Simulation summary

ordered W₀.₅Mo₀.₅PI in P6̄m2 by rev-vdW-DF2 => lattice constant a 3.375 Å, lattice constant c 12.37 Å, density 8.108 g/cm³, mean distance to the nearest neighbour 2.626 Å
W2Mo2Te5SSe2 in Cm, +1.2% biaxial strain in the (100) plane by r2SCAN+rVV10 => lattice constant a 28.12 Å, lattice constant b 3.473 Å, lattice constant c 6.007 Å, density 8.039 g/cm³, mean distance to the nearest neighbour 2.589 Å, shortest distance from Te to its first shell of neighbours 2.714 Å
VIrSi in Pnma by PBE => lattice constant a 6.188 Å, lattice constant b 3.774 Å, lattice constant c 7.142 Å
Ge₂HfSiN₄O₂ in P1, -1% uniaxial deformation along [010] by PBE => lattice constant a 5.230 Å, lattice constant b 5.655 Å, lattice constant c 5.741 Å, density 4.853 g/cm³, mean distance to the nearest neighbour 1.766 Å, shortest distance from Ge to its first shell of neighbours 1.781 Å
ordered Sn₀.₅Ge₀.₅Sb₂Te₄ in Cm, +1% uniaxial deformation along [001] by PBE => lattice constant a 13.83 Å, lattice constant b 6.151 Å, lattice constant c 12.57 Å, density 5.789 g/cm³, mean distance to the nearest neighbour 2.876 Å, shortest distance from Sn to its first shell of neighbours 2.910 Å
CoPbH₃ in Cmcm, under an applied pressure of 3 GPa by rVV10 => lattice constant a 3.279 Å, lattice constant b 13.47 Å, lattice constant c 4.950 Å, density 8.175 g/cm³, mean distance to the nearest neighbour 1.496 Å, shortest distance from Co to its first shell of neighbours 1.587 Å
BaRhAgAs₂ in I4̄m2 by PBE => lattice constant a 4.430 Å, density 7.205 g/cm³, mean distance to the nearest neighbour 2.769 Å, shortest distance from As to its first shell of neighbours 2.582 Å, longest distance from As to its first shell of neighbours 2.582 Å
YScIn₂N₄ in I4/mmm by PBE => lattice constant a 4.727 Å, lattice constant c 9.436 Å, density 6.608 g/cm³, mean distance to the nearest neighbour 2.325 Å, shortest distance from Sc to its first shell of neighbours 2.268 Å, longest distance from Sc to its first shell of neighbours 2.364 Å
TaO₂ in Pa3̄ by LDA => lattice constant a 4.993 Å, density 11.36 g/cm³, mean distance to the nearest neighbour 2.041 Å; vs measured: TaO2 (P42/mnm): density 9950 kg/m³
ordered Hf₀.₅Ti₀.₅TaSi₂ in Pmm2 by PBE => lattice constant a 3.021 Å, lattice constant b 8.409 Å, lattice constant c 5.135 Å, density 8.916 g/cm³, mean distance to the nearest neighbour 2.697 Å
Ti₃Ni₃B in Fd3̄m by PBE => lattice constant a 11.26 Å
α-SnO, initial space group P4/nmm by PBE+D3(BJ) => lattice constant a 3.838 Å, lattice constant c 4.760 Å, density 6.383 g/cm³, mean distance to the nearest neighbour 2.241 Å, shortest distance from Sn to another atom 2.241 Å; vs measured: a = 3.802, c = 4.836 Å (litharge type (B10), 299 K), density 6.45 g/cm³ (given as specific gravity)
TiSn₃S₃Se₅ in P3m1, biaxial ε_∥ = -0.5%, (0001) plane by PBE+D3(BJ) => lattice constant a 3.688 Å, lattice constant c 23.68 Å, density 5.329 g/cm³, mean distance to the nearest neighbour 2.612 Å, shortest distance from Sn to its first shell of neighbours 2.592 Å, longest distance from Sn to its first shell of neighbours 2.689 Å
LaB₂C₂ in P4/mbm, +1.5% uniaxial deformation along [110] by PBEsol => lattice constant a 5.411 Å, lattice constant c 3.901 Å, density 5.366 g/cm³, mean distance to the nearest neighbour 1.793 Å, shortest distance from La to its first shell of neighbours 2.804 Å, longest distance from La to its first shell of neighbours 2.876 Å; vs measured: unstrained LaB2C2 (P4/mbm): a = 5.402, c = 3.959 Å (diffraction)
Hf3SiO8 in P2/m, at 12 GPa by PBEsol => lattice constant a 4.549 Å, lattice constant b 3.078 Å, lattice constant c 9.234 Å, density 8.883 g/cm³, mean distance to the nearest neighbour 1.925 Å, shortest distance from O to its first shell of neighbours 1.696 Å
Li5Sb in R32, +1.6% biaxial strain in the (0001) plane by PBE => lattice constant a 5.198 Å, lattice constant c 14.53 Å, density 2.293 g/cm³, mean distance to the nearest neighbour 2.891 Å, shortest distance from Li to its first shell of neighbours 2.879 Å, longest distance from Li to its first shell of neighbours 3.181 Å